First-principles data

crystal	symmetry	functional	remark	result	expt.
delafossite CuFeO2	R-3m	HSE06 hybrid DFT	-	frequency of the strongest infrared line in HSE06 326 cm⁻¹; strength of the strongest infrared line in HSE06 2027 km/mol per formula unit; strength per volume of all the infrared lines in HSE06 58.95 km/mol per Å³; share of the strongest infrared line in the strength of all, in HSE06 75 %; highest vibration at Γ, without the longitudinal shift, in HSE06 697 cm⁻¹	highest zone-centre phonon 692 cm⁻¹ (delafossite 3R rhombohedral, single crystal, 300 K, polarized micro-Raman)
Rh2O3	Ia-3	HSE06 hybrid DFT	-	frequency of the strongest infrared line in HSE06 579 cm⁻¹; strength of the strongest infrared line in HSE06 722 km/mol per formula unit; strength per volume of all the infrared lines in HSE06 37.49 km/mol per Å³; share of the strongest infrared line in the strength of all, in HSE06 36 %; highest vibration at Γ, without the longitudinal shift, in HSE06 706 cm⁻¹	-
InSbS	No. 62	HSE06 hybrid DFT	with a line 95% as strong at 288 cm⁻¹	frequency of the strongest infrared line in HSE06 241 cm⁻¹	-
Ag3SbSe2S2	Pmn21	HSE06 hybrid DFT	-	frequency of the strongest infrared line in HSE06 342 cm⁻¹; strength of the strongest infrared line in HSE06 349 km/mol per formula unit; strength per volume of all the infrared lines in HSE06 5.53 km/mol per Å³; share of the strongest infrared line in the strength of all, in HSE06 30 %; highest vibration at Γ, without the longitudinal shift, in HSE06 349 cm⁻¹	-
Ba6SrZr(BO3)6	R-3	HSE06 hybrid DFT	with a line 100% as strong at 1155 cm⁻¹	frequency of the strongest infrared line in HSE06 1318 cm⁻¹	-